First-principles data

ordered Ba$_{0.5}$Sr$_{0.5}$HgO$_2$ (space group No. 12) | r2SCAN+rVV10 | cell volume per atom 22 Å³ per atom
LiMgBO$_3$ (space group No. 8) | DFT-r2SCAN | cell volume per atom 9 Å³ per atom
LuNiGe (space group No. 62) | DFT-r2SCAN | cell volume per atom 17 Å³ per atom
ScNi$_2$Be$_3$ (space group No. 191) | DFT-r2SCAN | cell volume per atom 11 Å³ per atom
fluorite-type PtAl2 (space group Fm-3m) | DFT-r2SCAN | cell volume per atom 17 Å³ per atom; vs measured: volume = 17.20 Å³/atom (diffraction)
Cs$_2$AuF$_5$ (space group No. 123) | r2SCAN+rVV10 | cell volume per atom 22 Å³ per atom
ScNiAl$_6$ (space group No. 166) | DFT-r2SCAN | cell volume per atom 18 Å³ per atom
Lu$_2$SnTe$_4$ (space group No. 227) | r2SCAN+rVV10 | cell volume per atom 36 Å³ per atom
K$_3$Mg$_2$PbBi$_3$ (space group No. 13) | r2SCAN+rVV10 | cell volume per atom 35 Å³ per atom
monoclinic Ag$_2$Te | DFT-HSE06 | cell volume per atom 23 Å³ per atom; vs measured: volume = 22.58 Å³/atom (295 K, diffraction)
LiSiBO$_4$ (space group No. 146) | DFT-r2SCAN | cell volume per atom 9 Å³ per atom; vs measured: LiSiBO4 (I-4): volume = 9.29 Å³/atom (diffraction)
RaO$_2$ (space group No. 139) | DFT-r2SCAN | cell volume per atom 18 Å³ per atom
Gd$_3$AgO$_5$ (space group No. 160) | r2SCAN+rVV10 | cell volume per atom 16 Å³ per atom
MnFe$_2$O$_4$ (space group No. 63) | DFT-HSE06 | cell volume per atom 10 Å³ per atom; vs measured: MnFe2O4 (Fd-3m): volume = 10.96 Å³/atom (diffraction)
BiXeF9 (space group P-1) | r2SCAN+D4 | cell volume per atom 16 Å³ per atom
Sr$_2$Cu$_2$O$_5$ (space group No. 123) | DFT-PBEsol | cell volume per atom 12 Å³ per atom
Cs3YBr6 (space group P42/m) | r2SCAN+rVV10 | cell volume per atom 38 Å³ per atom
SiAs$_2$O$_5$ (space group No. 82) | DFT-r2SCAN | cell volume per atom 31 Å³ per atom
CeRu2B2C (space group I4/mmm) | DFT-r2SCAN | cell volume per atom 13 Å³ per atom
KCaScF6 (space group Imma), no spin | DFT-r2SCAN | cell volume per atom 20 Å³ per atom
Li$_{10}$Ni$_{27}$Sn$_3$O$_{40}$ (space group No. 1) | r2SCAN+U | cell volume per atom 9 Å³ per atom
CsK$_2$Lu$_3$O$_6$ (space group No. 194) | DFT-HSE06 | cell volume per atom 16 Å³ per atom
CuAlSnS$_4$ (space group No. 16) | HSEsol | cell volume per atom 21 Å³ per atom
ZnS2O7 (space group C2) | DFT-PBE | cell volume per atom 13 Å³ per atom